DFT results

Compound & Symmetry & System & Theory & Volume [Å³/atom] & experiment \\
\hline
Ti4CN & I-4m2 & +2% uniaxial strain along [100] & LDA & 12.5 & - \\
ordered Sn0.5Si0.5O2 & P2, No. 3 & - & rigid-ion Morse (force field) & 16.0 & - \\
Zr2CN & Pm, No. 6 & - & LDA & 12.0 & - \\
MoReSe4 & P-6m2, No. 187 & - & rev-vdW-DF2 & 20.3 & - \\
ZrWN2 & P4/mmm, No. 123 & under 1.5 GPa & PBE & 11.1 & - \\
In3GaSe2S2 & R3m & +3% biaxial strain in the (0001) plane & BLYP+D3 & 29.1 & - \\
wurtzite MgSe & P63mc & - & LDA & 26.0 & - \\
dicobalt silicide (Co2Si) & P63/mmc, No. 194 & under 16 GPa & rev-vdW-DF2 & 9.9 & Co2Si (Pnma) at ambient pressure: volume = 10.89 Å³/atom (diffraction) \\